{"compound": "rhombohedral MoSTe", "space_group": "R3m", "method": "HSE06@PBE", "calculated band gap [eV]": 0.89}
{"compound": "monoclinic PtNi3", "space_group": "C2/m", "system": "under uniaxial strain of +1% in the [001] direction, other dimensions fixed", "method": "PET-OMat-S (machine-learned potential)", "strain energy [meV atom⁻¹]": 1.209, "uniaxial normal stress (compression negative) [GPa]": 3.198}
{"compound": "TiGeO4", "space_group": "Cmmm", "method": "RPBE", "calculated smallest valence-to-conduction band gap at the same k-point [eV]": 1.286}
{"compound": "wurtzite GaSb", "space_group": "P63mc", "system": "-1% biaxial strain in the (0001) plane", "method": "PET-OMAD-S+D3(BJ) (machine-learned potential)", "mean atomic volume [Å3/atom]": 27.0}
{"compound": "wurtzite AlN", "space_group": "P63mc", "method": "AM05", "mean atomic volume [Å3/atom]": 10.5, "observed": "volume = 10.43 Å³/atom (diffraction)"}
{"compound": "orthorhombic Fe3Co", "space_group": "Cmmm", "system": "uniaxial [001] strain of -0.75%", "method": "DFT-LDA", "mean atomic volume [Å3/atom]": 10.4}
{"compound": "NaSi2N3", "space_group": "Cmc21", "system": "+1.12% shear strain between [100] and [001]", "method": "DFT (PBEsol)", "strain energy [meV atom⁻¹]": 0.369, "shear stress component [GPa]": 0.997}
{"compound": "orthorhombic PdPt3Si4", "space_group": "Amm2", "method": "DFT (PBEsol)", "mean atomic volume [Å3/atom]": 14.2}